Q: What does GGA-PBE give for Li16Nb2N8O [R-3]?
A: The mean electron mass is 1.03 m_e.

In experiments on BaTiO3 (R3m) at ambient pressure, the volume is 12.83 Å³/atom (diffraction).
Task: estimate the GGA-PBE result for rhombohedral barium titanate (pressure: 12 GPa).
Answer: volume 12.3 Å³/atom

Q: What does HSE06@PBE give for Li2TaNbO6 [R3] (+3% uniaxial strain along [0001], other dimensions held)?
A: The calculated band gap is 5.41 eV.

As measured, unstrained AlFe2Mn (L21) has a saturation moment per atom of 0.395 μB (spontaneous magnetisation at 4.2 or 5 K).
Q: What does WC give for AlFe2Mn [I4/mmm] (+2% (100) biaxial strain, out-of-plane dimension fixed)?
A: The net moment is 0.00 μB/atom.

Q: What does GGA-PBEsol give for TiAl2SrO6 [R32] (pressure: 12 GPa)?
A: The lattice constant a is 5.104 Å, the lattice constant c is 12.55 Å, the density is 5.023 g/cm³, the mean distance to the nearest neighbour is 1.888 Å and the mean distance from the Ti site to its 3 nearest neighbours is 1.896 Å.

Task: estimate the DFT-LDA result for a 2D sheet of ordered ScSbSe0.5S1.5Te (remark: doubtful).
Answer: ionization energy 6.34 eV

Task: estimate the AM05 result for ordered Cd0.25Zn0.75Te [Amm2] (+0.8% uniaxial deformation along [001]).
Answer: energy relative to the unstrained cell 0.228 meV/atom and uniaxial stress, positive in tension 0.311 GPa

Q: What does GGA-PBE give for Co4NiAl5 [P4/m]?
A: The density of states within about 0.2 eV of the Fermi level is 0.551 states/eV per atom, the spin polarisation near the Fermi level is 28.77 % and the largest spin moment on one atom is 0.274 μB.

Q: What does GGA-PBE give for ordered ScAl0.5Ga0.5O3 [R3] ((0001) in-plane biaxial strain of +2.4%)?
A: The volume is 10.9 Å³/atom.

Q: What does HSE06@PBE give for ordered Si0.5Ge0.5C7 [Imm2]?
A: The calculated band gap is 2.53 eV.

Q: What does MACE-MPA-0 (machine-learned potential) give for CdZn2O3 [C2]?
A: The energy of formation is -1.41 eV/atom.

Task: estimate the DFT-LDA result for SrCaPb2O6 [I-42m].
Answer: density 7.645 g/cm³, mean distance to the nearest neighbour 2.203 Å, lattice constant a 5.721 Å, lattice constant c 8.469 Å and mean distance from the Pb site to its 6 nearest neighbours 2.130 Å

Q: What does SCAN give for HfNb3O8 [C2/m] (on the lattice of HfV3O8)?
A: The density of states within about 0.4 eV of the Fermi level is 0.501 states/eV per atom.

Q: What does HSE06@PBE give for Al3GaIn2N6 [Cm] ((001) in-plane biaxial strain of -0.75%)?
A: The calculated smallest direct gap is 2.572 eV.

Task: estimate the AM05 result for PdCoGe [P4/nmm].
Answer: volume 13.2 Å³/atom

Task: estimate the rVV10 result for ReAsBr [P-6m2].
Answer: volume 20.4 Å³/atom